compound; symmetry; case; method; remark; calculated direct band gap [eV]; lab value
Al4PSb3; Pmm2; +1% biaxial strain in the (001) plane; PBE0; -; 1.983; -
BeZn3Te4; Cm; +3% [001] uniaxial strain, lateral dimensions fixed; PBE0@PBE; -; 2.911; -
MgZnNBr; R3m; pressurized to 1.5 GPa; GW (G₀W₀@PBE); -; 2.372; -
YGaAl2N4; Cm; in the InGaAl2N4 lattice; HSE06; -; 4.282; -
W2Se3S; Cm; +1.6% biaxial strain parallel to (001); optB88-vdW; -; 1.410; -
Li2AgAuPd2O4; Pmm2; +2% biaxial strain in the (100) plane; PW91; -; 0.446; -
Na2Ca3Te4; P-43m; -; LDA; -; 2.855; -
WMo3O12; Pm; +2.4% biaxial strain in the (001) plane; rVV10; -; 2.571; -
AlAs; P63mc; on the lattice of AlP; WC; -; 2.062; unstrained AlAs (F-43m): smallest direct gap = 3.02 eV (300 K)
Pb2SSe; P4/mmm; -; r²SCAN; -; 0.568; PbS0.5Se0.5 (alloy, Fm-3m): band gap = 0.33 eV (300 K)
CaAl2Si2-type BaCd2As2; -; -; HSE06; -; 0.874; band gap = 0.73 eV (powder, photoluminescence)
SnPbSSe; -; sheet, -0.75% biaxial strain in its plane; HSE06@PBE; -; 1.781; -
ZrRuN2; R-3m; -; TPSS; -; 0.914; -
InGaN2; P3m1; +0.5% biaxial strain in the (10-10) plane; HSE06@PBE; -; 1.098; In0.5Ga0.5N (alloy, wurtzite, P63mc): band gap = 1.75 eV (film, 295 K, optical absorption)
NaMgAlSe3; C2/c; -; PBE; -; 1.292; -
KCl; -; -; HSE06@PBE; -; 6.327; band gap = 8.69 eV (ambient conditions)
MgLaScO4; I4mm; pressurized to 8 GPa; HSE06; -; 4.464; -
LiAgSb2O6; R32; -; HSE06@PBE; doubtful: the step to a band edge, which was taken from another method's bands, may not hold here; 1.361; -
GaAlO3; R3c; -; PBE; -; 4.356; GaAlO3 (alloy, R-3c): band gap = 6.45 eV (film, XPS energy-loss onset)
Li2S; Fm-3m; on the lattice of Li2Se; GW (G₀W₀@PBEsol); -; 5.156; -
YSc2AlN4; Pm; -; GW (G₀W₀@PBEsol); -; 2.985; -
AlB3N2P2; -; sheet, -3% biaxial strain in its plane; PBE; -; 1.819; -
C; R-3; -; AM05; -; 4.723; C (diamond): smallest direct gap = 7.3 eV (E0' transition)
LiInW2O8; C2/c; +3% [100]/[010] shear strain; HSE06@PBE; -; 5.019; -